Simulation summary

When CdZnGe2O6 (R3) is calculated with GGA-PBE, the V/N is 11.4 Å³/atom.
When AlBNAs (Cm) is calculated with optB88-vdW, the V/N is 14.1 Å³/atom.
We ran GGA-PBE on SiGe5Sb8 (Pm) (remark: doubtful: it includes the strain energy of another functional's geometry) and found that its ΔEf is 0.28 eV per atom.
We ran revTPSS on PdGe2 (Cmce) (remark: doubtful: it includes the strain energy of another functional's geometry) and found that its ΔEf is -0.30 eV per atom.
We ran GGA-PBE on cubic cesium tin triiodide (Pm-3m) and found that its bulk modulus K is 15 GPa.
When zinc-blende GaSb (F-43m) is calculated with PBEsol+D3(BJ), the Hill shear modulus is 32.37 GPa, the Young's modulus E in the Hill approximation is 81.41 GPa, the elastic stiffness coefficient c11 is 85.67 GPa, the elastic stiffness coefficient c12 is 41.12 GPa and the elastic stiffness coefficient c44 is 41.59 GPa. When it is measured, the shear modulus is 34.2 GPa (isotropic average of measured elastic constants), the Young's modulus is 76 GPa (cubic, 298 K), the C11 is 88.5 GPa (cubic, 298 K), the C12 is 40.2 GPa (zincblende, 300 K) and the C44 is 43.3 GPa (single crystal, 298 K, adiabatic).
We ran GGA-PBEsol on InGa5SbAs5 (P3m1) (biaxially strained by +2% in the (0001) plane) and found that its calculated band gap is 0.00 eV.
When Na2TaNbO6 (P4/mmm) (+3.38% shear deformation between [001] and [100]) is calculated with r²SCAN, the calculated band gap is 2.11 eV.
When an ultrathin sheet of germanium monoselenide is calculated with GGA-PBEsol, the ionization potential is 4.28 eV.
We ran GGA-PBE on Mg3CuO4 (Pm-3m) and found that its crystallographic density Dx is 4.353 g cm⁻³, its mean nearest-neighbour (NN) spacing is 2.122 Å, its lattice parameter a is 4.245 Å and its average distance from the Cu site to its 6 nearest neighbors is 2.122 Å.
When Zr2Fe4SnC (P4/mmm) (on the lattice of Ti2Fe4SnC) is calculated with WC, the calculated band gap is 0.00 eV.
When AgCu2Sn (P-6m2) (-1.6% biaxial strain in the (0001) plane) is calculated with GGA-PBEsol, the electronic density of states near the Fermi level (within about 0.2 eV) is 0.427 states/eV per atom, the avg. Fermi velocity vF is 9.483 10⁵ m/s, the E(ε) − E(0) is 4.733 meV/atom and the average in-plane normal stress (+ tensile, − compressive) is -2.549 GPa.
When Si (Ia-3) is calculated with GGA-PBE, the bulk modulus K is 84 GPa. In the lab, it shows a bulk modulus of 117 GPa (Si-III (bc8), pressure derivative fixed at 5, compression).
When HfSiGe2 (R3m) is calculated with PET-MAD-S 1.6 (machine-learned potential) (remark: without LO-TO splitting), the highest optical phonon frequency at Γ is 345 cm⁻¹.
We ran GGA-PBEsol on BaCaZrTiO6 (F-43m) (using the SrCaZrTiO6 cell parameters) and found that its calculated band gap is 2.44 eV.
When cadmium(II) oxide (F-43m) is calculated with SevenNet-0 (machine-learned potential), the V/N is 17.1 Å³/atom. When CdO (Fm-3m) is measured, the volume is 12.94 Å³/atom (diffraction).
When NaLiNb2Se6 (R32) (at 1.5 GPa) is calculated with PW91, the electronic density of states near the Fermi level (within about 0.2 eV) is 0.203 states/eV per atom.
We ran GGA-PBEsol on chalcopyrite CuBS2 (biaxially strained by +2.4% in the (001) plane) (remark: without LO-TO splitting) and found that its highest optical phonon frequency at Γ is 648 cm⁻¹.
When ZrTi3O8 (P-4m2) (biaxially strained by +1.2% in the (001) plane) is calculated with GGA-PBE, the perpendicular strain ε⊥ along the (001) normal is -1.542 %.
We ran r²SCAN on NbW2CN2 (Cm) (biaxially strained by +0.75% in the (001) plane) and found that its electronic density of states near the Fermi level (within about 0.2 eV) is 0.289 states/eV per atom.
We ran r²SCAN on MgNiPCl (I-4m2) and found that its electronic density of states near the Fermi level (within about 0.2 eV) is 0.779 states/eV per atom.
When Hf3Si3N8 (Imm2) is calculated with r²SCAN, the electron effective mass is 0.50 m_0.
We ran GFN1-xTB (tight binding) on WMo3Se8 (Pmm2) (biaxially strained by -0.75% in the (010) plane) (remark: doubtful: it relaxed to a cell whose proportions differ from the given one's by over 8%) and found that its calculated band gap is 1.15 eV.
We ran PBE+D3(BJ) on α-Bi2SeO5 (biaxially strained by +0.8% in the (001) plane) and found that its V/N is 16.3 Å³/atom. In experiments on unstrained Bi2SeO5 (Aem2), the volume is 15.91 Å³/atom (293 K, diffraction).
When Al4Cr3C6 (R-3m) is calculated with GGA-PBE, the ΔEf is 0.12 eV per atom.
When FeCo6 (R-3m) (+0.75% biaxial strain in the (0001) plane) is calculated with GGA-PBEsol, the lattice parameter a is 2.476 Å, the unit-cell parameter c is 42.06 Å, the crystallographic density Dx is 9.133 g cm⁻³, the mean nearest-neighbour (NN) spacing is 2.448 Å, the shortest Fe nearest-neighbour distance is 2.476 Å and the d_max from Fe to its first coordination shell is 2.490 Å.
When LaPb2TaO6 (P4/mmm) (at 12 GPa) is calculated with GGA-PBE, the V/N is 15.2 Å³/atom.
When SnSi4C5 (R3m) is calculated with PET-MAD-S 1.6+D3(BJ) (machine-learned potential), the ΔEf is -0.02 eV per atom.
We ran rev-vdW-DF2 on CdSnSe2 (P4mm) and found that its electronic density of states near the Fermi level (within about 0.2 eV) is 0.218 states/eV per atom and its avg. Fermi velocity vF is 4.472 10⁵ m/s.
When GaAlN2 (P4/mmm) (biaxially strained by +1.6% in the (001) plane) is calculated with WC (remark: doubtful), the average in-plane normal stress (+ tensile, − compressive) is 5.926 GPa.
When Tb2CoAl (P63cm) is calculated with GGA-PBE, the lattice parameter a is 7.609 Å and the unit-cell parameter c is 10.15 Å.
When TaVSe5 (I4mm) is calculated with PET-MAD-S 1.6 (machine-learned potential), the wavenumber of the lowest-lying optical phonon at the Brillouin zone centre (negative if imaginary) is -48.96 cm⁻¹.